Computed values

| compound | symmetry | system | functional | remark | result | measured |
|---|---|---|---|---|---|---|
| LiZnN (lithium zinc nitride) | P-43m | - | PET-MAD-S 1.6 (machine-learned potential) | - | transverse wave speed cT in a polycrystalline solid 4.021 km s⁻¹; Debye temperature from elastic constants 613.9 K | - |
| LaEuO3 | P3m1 | - | GGA-PBEsol | - | maximum site-projected spin moment 6.036 Bohr magnetons | - |
| wurtzite AlSb | P63mc | - | TPSS | without LO-TO splitting | highest-frequency Γ mode without LO–TO splitting 316 1/cm | AlSb (F-43m): highest zone-centre phonon 319 cm⁻¹ (infrared reststrahlen reflectivity) |
| ordered Ga0.8Al0.2N | R3m | - | optB88-vdW | - | calculated minimum direct band gap 1.787 eV | Ga0.8Al0.2N (alloy, wurtzite, P63mc): band gap 3.88 eV (film, 295 K, optical transmission) |
| B1 lanthanum monoselenide | - | - | r²SCAN | without LO-TO splitting | highest-frequency Γ mode without LO–TO splitting 181 1/cm | - |
| Hf4Co7Ge6 | Im-3m | +1.2% biaxial strain in the (110) plane | r²SCAN | - | calculated energy gap 0.00 eV | - |
| Ge3C | P3m1 | - | GGA-PBE | - | ΔEf 0.57 eV/atom | - |
| Zn2InAlO5 | P6_3/mmc | - | r²SCAN+rVV10 | - | average electron effective mass 0.28 m_e | - |
| HfO2 (hafnium oxide) | P4_2/nmc | - | PBE+U | without LO-TO splitting | highest-frequency Γ mode without LO–TO splitting 660 1/cm | HfO2 (monoclinic, P21/c): highest zone-centre phonon 774 cm⁻¹ (highest Raman-active mode, Raman spectroscopy) |
| Sn3GeS8 | - | sheet, +3% uniaxial strain along a shortest lattice vector, other dimensions held | r²SCAN | - | harmonic mean of the directional hole effective masses 0.628 m_e; E_strain 7.893 meV per atom; σ2D (uniaxial, tensile positive) 2.180 N/m | - |
| Pb2SnHfO6 | P4/mmm | - | BLYP | - | average electron effective mass 0.29 m_e | - |
| MgCuO2 | Amm2 | - | GGA-PBE | - | average volume per atom 9.6 Å³ per atom | - |
| TiMoN2 | P-6m2 | - | GGA-PBEsol | - | average volume per atom 9.7 Å³ per atom | - |
| Gd2Rh12Sb7 | P-3 | - | PBE+U | - | lattice parameter a 10.52 Å; c lattice constant 4.082 Å | - |
| LiNbO3 (lithium niobate) | R3m | - | GGA-PBE | - | min. optical phonon freq. at Γ (imag. as negative) 153.4 1/cm; mean high-frequency relative permittivity 4.765 | LiNbO3 (R3c): electronic permittivity 4.5 (single crystal, at 1060 nm, square of refractive index at 1.06 um) |
| BaMnSn2 | I4/mmm | - | RPBE | - | magnetization M 0.00 μB per atom | - |
| Ag2CoGeO4 | P-3m1 | +2% biaxial strain in the (10-10) plane | PBE+D2 | - | average DOS within approximately ±0.2 eV of the Fermi level 0.332 states/eV per atom | - |
| Th2Si | I4/mcm | - | r²SCAN+SOC | - | average DOS within approximately ±0.2 eV of the Fermi level 0.662 states/eV per atom | - |
| RhCo | P-6m2 | +2% biaxial strain in the (0001) plane | GGA-PBEsol | - | average volume per atom 12.6 Å³ per atom | - |
| KLiMn3O6 | C2 | at 12 GPa | GGA-PBEsol | - | average volume per atom 10.3 Å³ per atom | - |
| ordered Ba0.5Sr0.5Hf0.5Zr0.5O3 | F-43m | - | SevenNet-0 (machine-learned potential) | - | average volume per atom 14.8 Å³ per atom | - |
| ordered In0.75Ga0.25Se | Cmmm | +1.5% uniaxial strain along [001] | MACE-MPA-0 (machine-learned potential) | - | E_strain 0.759 meV per atom; applied uniaxial stress (σ > 0 for tension) 0.640 GPa | - |
| HfGeSi2O8 | I-4m2 | +1.6% biaxial strain in the (001) plane, other dimensions held | PBE0@PBE | - | calculated minimum direct band gap 3.307 eV | - |
| NiCo2Te4 | Fd-3m | - | r²SCAN | - | average DOS within approximately ±0.4 eV of the Fermi level 0.414 states/eV per atom | - |
| ordered Sc0.5Al0.5N | R-3m | +3% uniaxial strain along [11-20] | r²SCAN | - | calculated minimum direct band gap 2.983 eV | - |
| MnP-type chromium phosphide | Pnma | - | r²SCAN | - | bulk modulus 206 GPa | - |
| ordered Ge1.5Si1.5N4 | Imm2 | +1.5% biaxial strain in the (100) plane | MACE-MPA-0 (machine-learned potential) | - | E_strain 7.897 meV per atom; average in-plane normal stress (+ tensile, − compressive) 8.765 GPa | - |
| MgGeO3 (magnesium metagermanate) | C2/m | on the lattice of MgSiO3 | GGA-PBE | - | Debye temperature from elastic constants 596.8 K | - |
| SnSi5C6 | P3m1 | - | GGA-PBE | doubtful: it includes the strain energy of another functional's geometry | ΔEf 0.01 eV/atom | - |
| Sn3PO4F3 | R3 | +0.5% biaxial strain in the (0001) plane | DFT-LDA | - | harmonic mean of the directional hole effective masses 2.561 m_e; E_strain 0.098 meV per atom; average in-plane normal stress (+ tensile, − compressive) 0.203 GPa | - |
| Zr2NbN3 | Immm | - | LAK | - | average DOS within approximately ±0.2 eV of the Fermi level 0.344 states/eV per atom | - |
| YInN2 | R-3m | on the lattice of ScInN2 | WC | doubtful | harmonic mean of the directional hole effective masses 0.398 m_e | - |